Simulation summary

| formula | symmetry | system | experiment | method | volume [Å³/atom] |
|---|---|---|---|---|---|
| zirconium germanate | Cmmm, No. 65 | - | ZrGeO4 (I41/a): volume = 10.41 Å³/atom (diffraction) | HSE | 11.1 |
| Ga5AlP2As4 | R3 | - | - | MACE-MPA-0 (machine-learned potential) | 22.7 |
| GaAgCd$_{2}$Te$_{4}$ | I-42m, No. 121 | - | - | GGA-PBEsol | 32.0 |
| Zn$_{4}$MgS$_{3}$Se$_{2}$ | R3m, No. 160 | uniaxial strain ε = +1.2% along [1-100] | - | r²SCAN | 21.5 |
| Ba$_{3}$GeO$_{5}$ | P-43m, No. 215 | - | - | rVV10 | 19.8 |
| SnZrBa$_{2}$O$_{6}$ | Fm-3m, No. 225 | - | - | BEEF-vdW | 14.9 |
| Sn2S2SeTe | P3m1 | -1% uniaxial strain along [1-100] | - | vdW-DF-cx | 25.7 |
| AuLuOS | Cmme, No. 67 | - | - | DFT-LDA | 16.1 |
| Ir$_{3}$Ru | Cmmm, No. 65 | - | - | PET-OMAD-S (machine-learned potential) | 13.9 |
| CoZnTi$_{4}$N$_{2}$ | Amm2, No. 38 | -2.4% (010) biaxial strain | - | HISS | 11.3 |
| zinc-blende BP | F-43m | -3% biaxial strain in the (110) plane | unstrained BP (F-43m): volume = 11.68 Å³/atom (diffraction) | r²SCAN | 11.0 |
| GaIn$_{4}$P$_{5}$ | I-4, No. 82 | uniaxial strain ε = -4.5% along [100] | - | HSE | 24.1 |
| CdMg$_{2}$S$_{3}$ | Cc, No. 9 | - | - | GGA-PBEsol | 23.2 |
| Li$_{2}$GeI$_{4}$ | C2/m, No. 12 | - | - | GGA-PBEsol | 30.0 |
| L12-ordered Pt$_{3}$Cr | - | -1.5% (001) biaxial strain | unstrained Pt3Cr (Pm-3m): volume = 14.52 Å³/atom (diffraction) | GGA-PBEsol | 14.2 |
| SnCo$_{2}$Y | Fm-3m, No. 225 | - | - | GGA-PBEsol | 15.9 |